{"compound": "LiMgB3", "space_group": "R-3m", "method": "r2SCAN", "volume per atom [Å³/atom]": 10.6}
{"compound": "γ′-GaSe", "space_group": "R-3m, #166", "method": "HSE06+D3", "volume per atom [Å³/atom]": 23.8, "measured": "GaSe (P63/mmc): volume 24.24 Å³/atom (diffraction)"}